DFT results

At the DFT (PBE) level, Ni2Ga3 (space group P-3m1) shows an average volume per atom of 14.2 Å³/atom. As measured, it has a volume of 13.89 Å³/atom (diffraction).

At the DFT (PBE) level, intermetallic SnAl2 (space group #71) (P = 1 GPa) shows a first-shell Sn bond distance (max.) of 3.202 Å and a relative volume change of -1.712 %.

At the r2SCAN meta-GGA level, intermetallic Be5Zr (space group #191) (remark: doubtful: it includes the strain energy of another functional's geometry) shows a heat of formation of -0.27 eV atom⁻¹.

According to HSE06@PBE, Sn3SSe5 (space group #156) ((0001)-plane biaxial strain: -1%) has a calculated electronic band gap of 1.09 eV. Measurements on unstrained Sn3SSe5 (alloy, P-3m1) find an optical gap of 1.41 eV (300 K, piezoreflectance).

At the DFT (PBEsol) level, Hf2CN (space group #123) shows a lowest Γ-point phonon frequency excluding acoustic modes (imaginary reported as negative) of 158.3 cm-1.

According to GFN1-xTB (tight binding), TiO2-II (under uniaxial strain of +0.8% in the [001] direction) has an average volume per atom of 9.2 Å³/atom. When unstrained TiO2 (P42/mnm) is measured, the volume is 10.38 Å³/atom (diffraction).

According to MACE-MPA-0 (machine-learned potential), MnFePdNi5 (space group P4/mmm) (+0.8% biaxial strain in the (100) plane) has a strain-induced change in total energy of 1.200 meV/atom and a mean biaxial stress (tension positive) of 1.972 GPa.

At the DFT (PBE) level, ordered CuIn0.5Ga0.5O2 (space group #164) shows a Hill-averaged shear modulus GH of 41.66 GPa, a Hill-averaged Young's modulus of 112.9 GPa, a stiffness matrix element C11 of 171.5 GPa, a stiffness matrix element C12 of 78.17 GPa and a stiffness matrix element C13 of 94.89 GPa.

At the DFT (PBE) level, PdCrO2 (space group C2/m) (+1.5% uniaxial strain along [010]) shows a calculated electronic band gap of 0.00 eV. As measured, unstrained PdCrO2 (delafossite, paramagnetic, R-3m) has a band gap of 0 eV (metallic, no gap).

At the PBE+D3 level, Ag2SeP (space group #166) shows a density of electronic states g(E) within roughly 0.2 eV on either side of the Fermi level of 0.496 states/eV per atom and a ⟨vF⟩ of 7.221 10⁵ m/s.

At the r2SCAN meta-GGA level, the copper indium tin oxide CuIn2SnO6 (space group #187) ((0001)-plane biaxial strain: -0.5%) shows a density of electronic states g(E) within roughly 0.2 eV on either side of the Fermi level of 0.091 states/eV per atom, a spin polarisation in the vicinity of the Fermi level of -53.04 %, a maximum local spin moment of 0.726 μB, a strain-induced change in total energy of 0.567 meV/atom and a mean biaxial stress (tension positive) of -1.268 GPa.

At the PET-MAD-S 1.6 (machine-learned potential) level, the niobium titanium vanadium silicide NbTiV2Si4 (space group #47) shows a heat of formation of -0.34 eV atom⁻¹.

At the r2SCAN+rVV10 level, ordered W0.5Mo0.5STe (space group #187) shows a stiffness matrix element C44 of 17.14 GPa.

At the DFT (PBE) level, the magnesium copper zinc oxide MgCuZn4O6 (space group #156) (P = 2 GPa) shows an average volume per atom of 12.1 Å³/atom.

At the revPBE level, the indium gallium arsenide In5GaAs6 (space group #6) (remark: doubtful: it includes the strain energy of another functional's geometry) shows a heat of formation of -0.27 eV atom⁻¹.

At the DFT (PBE) level, 6H-ZnS (space group #186) (initial space group P63mc, form 2) shows a lowest Γ-point phonon frequency excluding acoustic modes (imaginary reported as negative) of 37.08 cm-1, an average electronic part of the relative permittivity of 5.902, a directionally averaged long-wavelength refractive index of 2.429 and a Δn (ne − no) of 0.008. Experiment gives ZnS (F-43m) an electronic permittivity of 5.13. Experiment gives ZnS (phase not stated) a refractive index of 2.37 (bulk value). Experiment gives ZnS (wurtzite, P63mc) a size of the birefringence of 0.004 (single crystal, at 1400 nm).

At the r2SCAN meta-GGA level, the lead tin germanide PbSnGe2 (space group #115) shows a density of electronic states g(E) within roughly 0.2 eV on either side of the Fermi level of 0.069 states/eV per atom.

According to revTPSS, the lutetium lanthanum ruthenium silicide LuLaRu6Si4 (space group #191) (P = 4.5 GPa) has a density of electronic states g(E) within roughly 0.4 eV on either side of the Fermi level of 0.788 states/eV per atom.

At the MACE-MPA-0 (machine-learned potential) level, the yttrium indium nitride Y4InN5 (space group #166) shows a lowest Γ-point phonon frequency excluding acoustic modes (imaginary reported as negative) of 67.61 cm-1.

According to PBEsol+U, rhombohedral BiFeO3 (P = 4.5 GPa) has an average volume per atom of 11.7 Å³/atom. Experimentally, BiFeO3 (R3c) at ambient pressure has a volume of 12.47 Å³/atom (295 K, diffraction).

At the r2SCAN meta-GGA level, BaSrTi2O6 (space group Pmm2) (+2.4% uniaxial strain along [001], other dimensions held) shows a mean nearest-neighbour distance of 2.067 Å, a distance from oxygen to the closest atom in its first coordination shell of 1.864 Å and a first-shell O bond distance (max.) of 2.171 Å.

At the PET-MAD-S 1.6 (machine-learned potential) level, intermetallic La3Pb (space group #221) shows a longitudinal sound velocity vl (polycrystalline) of 2.734 km s⁻¹, a polycrystalline transverse sound velocity of 1.171 km s⁻¹ and an elastic Debye temperature θD of 122.2 K.

According to DFT (PBEsol), intermetallic Al3Sn (space group #194) (lattice fixed to that of Ti3Sn) has a calculated electronic band gap of 0.00 eV.

At the SCAN level, Ca2Mg4AsBi3 (space group Cm) (+2.4% uniaxial strain along [001]) shows an orientationally averaged effective hole mass (harmonic average) of 0.115 m_e.